As measured, bulk CaNi2 (Fd-3m) has a band gap of 0 eV (a metal, no gap). With HSE06, we obtain for the CaNi$_2$(10-10) surface (space group P6$_3$/mmc, #194) (8.6 Å thick) a computed band gap E$_g$ of 0.00 eV.